rock-salt SnP (Fm-3m): theory against experiment

Superconducting temperature: lab: 2.8 K | calculated: anisotropic Eliashberg theory in r2SCAN 2.6 K; isotropic Eliashberg theory in r2SCAN 2.5 K; isotropic Eliashberg theory in PBEsol 0.9 K; anisotropic Eliashberg theory in PBEsol 1 K
Lattice constant a: lab: 5.536 Å (NaCl type) | calculated: DFT (PBE) 5.589 Å; DFT (PBEsol) 5.515 Å; r2SCAN meta-GGA 5.551 Å
Density: lab: 5.86 g/cm³ (NaCl type, high-pressure phase quenched to ambient, powder X-ray diffraction) | calculated: DFT (PBEsol) 5.928 g/cm³; r2SCAN+rVV10 5.87 g/cm³; DFT (PBE) 5.695 g/cm³; r2SCAN meta-GGA 5.81 g/cm³